{"compound": "Ti2PdAg", "space_group": "P4/mmm", "method": "r²SCAN+SOC", "average v_F [10⁵ m/s]": 3.180}
{"compound": "NaCu3O2", "space_group": "P2", "method": "MACE-MPA-0 (machine-learned potential)", "lowest zone-center optical phonon frequency (negative if imaginary) [1/cm]": 32.27}
{"compound": "cubic lanthanum dihydride", "method": "vdW-DF-C09", "electronic density of states near the Fermi level (within about 0.4 eV) [states/eV per atom]": 0.298}
{"compound": "In3GaS4", "space_group": "Cmcm", "method": "HISS", "calculated band gap [eV]": 1.47}
{"compound": "TiPtAg", "space_group": "I4mm", "method": "HSE12s", "atomic volume [Å3/atom]": 16.1}
{"compound": "CaPbCdO2ICl", "space_group": "Cm", "method": "MACE-MPA-0 (machine-learned potential)", "heat of formation [eV per atom]": -1.68}
{"compound": "SrAu2GaSn", "space_group": "I-4m2", "method": "r²SCAN", "electronic density of states near the Fermi level (within about 0.2 eV) [states/eV per atom]": 0.411, "intraband plasma frequency ω_p (isotropic average) [eV]": 5.849, "in-plane Drude plasma frequency [eV]": 6.344, "Drude plasma energy ħω_p along the c axis [eV]": 4.707, "direction-averaged resistivity scaling figure of merit (ρ_0λ) [10⁻¹⁶ Ω m²]": 13.03, "in-plane ρ_0 × λ (⊥ c) [10⁻¹⁶ Ω m²]": 10.86}
{"compound": "Ag3AsO4", "space_group": "P-43n", "system": "+3% biaxial strain in the (001) plane, other dimensions held", "method": "M06-SX", "calculated minimum vertical band gap [eV]": 1.689, "experimental value": "Ag3AsO4 (P-43n): optical gap 1.55 eV (from a Tauc plot for direct transitions, at an unstated temperature, by diffuse reflectance, on a powder)"}
{"compound": "CoPt8", "space_group": "I4/mmm", "method": "TM", "electronic density of states near the Fermi level (within about 0.2 eV) [states/eV per atom]": 1.133, "spin polarization around the Fermi energy [%]": -15.48, "maximum local spin moment [Bohr magnetons]": 2.173}
{"compound": "SiGe", "space_group": "R-3m", "system": "+2% biaxial strain in the (11-20) plane", "method": "Tersoff (force field)", "remark": "without LO-TO splitting", "maximum zone-center phonon frequency (no LO-TO splitting) [1/cm]": 496, "experimental value": "Si0.5Ge0.5 (diamond-type random alloy, Fd-3m): highest zone-centre phonon 490 cm⁻¹ (film, 300 K, Raman scattering)"}
{"compound": "cubic perovskite CaNbO3", "space_group": "Pm-3m", "method": "MACE-MPA-0 (machine-learned potential)", "lowest zone-center optical phonon frequency (negative if imaginary) [1/cm]": -137.8}
{"compound": "Nb4InC2Se", "space_group": "P-6m2", "method": "r²SCAN", "phonon-limited basal-plane resistivity at room temperature [micro-ohm cm]": 23.38, "phonon-induced electrical resistivity in the c direction at room temperature [micro-ohm cm]": 106.2, "λ_e-ph": 0.569, "electron mean free path (EMFP) at room temperature [nm]": 4.723}
{"compound": "Mg3CuS3Se", "space_group": "Cm", "method": "r²SCAN", "lowest zone-center optical phonon frequency (negative if imaginary) [1/cm]": 65.84}
{"compound": "cadmium telluride (CdTe)", "space_group": "Cm", "method": "r²SCAN0", "calculated band gap [eV]": 2.50, "experimental value": "CdTe (F-43m): band gap 1.51 eV (single crystal, 300 K, optical absorption)"}
{"compound": "Ag2HgSnTe4", "space_group": "I-42m", "method": "Hartree-Fock", "calculated minimum vertical band gap [eV]": 5.616}
{"compound": "Ba2H3Br", "space_group": "P-3m1", "system": "+3% shear, axes [11-20] and [1-100]", "method": "mTASK", "calculated band gap [eV]": 5.20}